Computed values

Formula	Space group	System	Method	Average volume per atom [A^3/atom]	experiment
C4V3W	P4/mmm	-	GFN1-xTB (tight binding)	8.9	-
CuGa2AsS2	I-4m2	-	DFT (PBEsol)	19.7	-
BiCo3O8	R-3m	at a pressure of 20 GPa	DFT (PBEsol)	10.0	-
BaCuTe3Y	Cmcm	-	WC	30.0	volume 30.44 Å³/atom (diffraction)